DFT results

* MgRuNiGa [F-43m], neutral Ni-on-Ru antisite, 32-atom cell: r²SCAN average outward movement of the atoms coordinating the defect site -0.018 Å, largest displacement magnitude among host-lattice atoms 0.041 Å
* Li2H6SO3 [Amm2]: rev-vdW-DF2 effective mass of electrons 0.44 m0
* Au₆Cu₅ intermetallic [Immm, no. 71], Zn at the Au position (Zn_Au) (next to 5 Au and 6 Cu), 1 of 18 replaced: LDA (remark: doubtful: it includes the strain energy of another functional's geometry) substitution energy E_sub -0.28 eV
* wolframite-type MoMgO₄ [P2/c, no. 13]: HSE06 computed maximum gap around the Fermi energy 3.926 eV, computed energy of the lowest unoccupied state relative to the highest occupied state 3.926 eV; vs observed: MoMgO4 (C2/m): optical gap = 4.97 eV (the energy at which the edge's Urbach tails converge, from 100 to 500 K, by optical absorption, on a single crystal)
* tantalum niobium tungsten sulfide (TaNb₂WS₈) [Imm2, no. 44]: r2SCAN+D3(BJ) a 3.290 Å, b-axis length 24.46 Å, cell length c 5.701 Å, D_calc 5.841 g/cm3, mean NN distance 2.444 Å, average bond length from S to its 3 closest atoms 2.451 Å
* magnesium hafnium oxide (Mg₂HfO₄) [C2/m, no. 12], (100) surface, film thickness 10.6 Å: PBEsol ionization potential (IP) 6.34 eV
* double perovskite TaAlCa₂O₆: r²SCAN formation energy -3.36 eV/atom
* ilmenite-type TiMgO₃(10-11) surface, film thickness 16.7 Å: HSE06 E_surf 1.40 J m⁻²
* scandium lead zirconium oxide (Sc₂PbZrO₆) [R3, no. 146], neutral Zr-on-Sc antisite defect (Zr_Sc) (site 1 of 2), vs. pure elements, 70 atoms/cell: r²SCAN energy of formation 1.55 eV
* CaPtZn₃ intermetallic [Cmcm, no. 63]: PBEsol formation energy -0.44 eV/atom
* KCl2 [C2/m], (010) surface, 8.6 Å film: LDA (remark: doubtful: it includes the strain energy of another functional's geometry) E_surf 0.30 J m⁻²
* ReMo₃S₄Se₄ [P3m1, no. 156], Te at the Se position (Te_Se) (site 3 of 4), 1 of 12 replaced: HSE12s mean density of states in a window of roughly ±0.4 eV centred on EF 0.284 states/eV per atom
* hafnium titanium gallium silicide (Hf₃TiGa₂Si₄) [Cm, no. 8]: PBEsol volume per atom 16.1 Å3/atom
* Ni₂AuCu₈ intermetallic [C2/m, no. 12], (001) surface, film thickness 16.5 Å: vdW-DF3-opt1 mean density of states in a window of roughly ±0.2 eV centred on EF 0.464 states/eV per atom
* Hf₅ZrCo₄ intermetallic [P4/mmm, no. 123]: PET-OMat-S (machine-learned potential) minimum optical phonon frequency ω_min at the Γ point (imaginary modes negative) 37.98 cm⁻¹
* ZnMgSi₂P₄ [I-4, no. 82], Sn at the P position (Sn_P), 1 of 16 replaced: HSE06 computed maximum gap around the Fermi energy 0.610 eV, computed energy of the lowest unoccupied state relative to the highest occupied state 0.610 eV, net spin magnetic moment per cell 1 Bohr magnetons, maximum spin magnetic moment on a single atom 0.205 Bohr magnetons